Calculated properties

formula; space group; theory; optical birefringence; refractive index; experiment
monoclinic VO2F; C2/m; r2SCAN+U, of the electrons alone, at long wavelengths; 0.772; 2.061; -
rhombohedral P2Te2S; R-3m; HSE06+D3, of the electrons alone, at long wavelengths; 2.546; 6.598; -
triclinic HgTi2O5; P-1; r2SCANh, of the electrons alone, at long wavelengths; 0.318; 2.239; -
monoclinic YTiTaO6; Cm; r2SCANh, of the electrons alone, at long wavelengths; 0.148; 2.036; -
triclinic Sn2B3N3F4; P1; HSE06, of the electrons alone, at long wavelengths; 0.257; 1.705; -
orthorhombic InWO4; Cmmm; HSE06, on the structure from r2SCAN+U, of the electrons alone, at long wavelengths; 0.285; 2.184; -
monoclinic BaCO3; -; HSE06, of the electrons alone, at long wavelengths; 0.158; 1.601; "BaCO3 (Pnma): refractive index 1.6 (pigment); BaCO3 (witherite, Pnma): size of the birefringence 0.148 (single crystal, at 589 nm)"
monoclinic MgAl2SiAs4; Pc; r2SCANh, of the electrons alone, at long wavelengths; 0.050; 2.841; -
zavaritskite (BiOF); -; r2SCAN, of the electrons alone, at long wavelengths; 0.198; 2.142; refractive index 2.213 (zavaritskite, at 589 nm)
trigonal Ba2TiTa2WO12; P3; r2SCANh, of the electrons alone, at long wavelengths; 0.256; 1.925; -
orthorhombic HfSiOTe3; Cmmm; r2SCAN, of the electrons alone, at long wavelengths; 0.218; 2.956; -
triclinic Pb7Sb2F20; P-1; r2SCAN, of the electrons alone, at long wavelengths; 0.042; 1.768; -
monoclinic KNa5(PO4)2; P2_1; r2SCAN, of the electrons alone, at long wavelengths; 0.004; 1.483; -
rhombohedral Sr4Be2Al6O3(BO3)8; R32; r2SCAN, of the electrons alone, at long wavelengths; 0.088; 1.523; -
orthorhombic LaScO3; Pnma; r2SCAN, of the electrons alone, at long wavelengths; 0.040; 2.152; LaScO3 (Pnma): refractive index 2.11 (film, ellipsometry at 400 nm)
KNaSn2Cl6; R3; r2SCAN, of the electrons alone, at long wavelengths; 0.044; 1.817; -
hexagonal ScNb3O6; P6_322; r2SCANh, of the electrons alone, at long wavelengths; 1.150; 2.977; -
ZnAl2TiN4; Pc; r2SCAN, of the electrons alone, at long wavelengths; 0.082; 2.365; -
rhombohedral TiSnF6; R-3; r2SCAN, of the electrons alone, at long wavelengths; 0.063; 1.753; -
triclinic Y2Zr2O7; P-1; r2SCAN, of the electrons alone, at long wavelengths; 0.024; 2.066; -
tetragonal TaVO5; P4/n; r2SCAN+U, of the electrons alone, at long wavelengths; 0.235; 2.228; -
monoclinic NaAu3Ga4S8; C2; r2SCANh, of the electrons alone, at long wavelengths; 0.513; 2.258; -
monoclinic LiCuGe2Te3; Cm; HSE06, of the electrons alone, at long wavelengths; 0.734; 4.265; -
orthorhombic Lu2HfO5; Cmcm; PBE0, of the electrons alone, at long wavelengths; 0.049; 1.846; -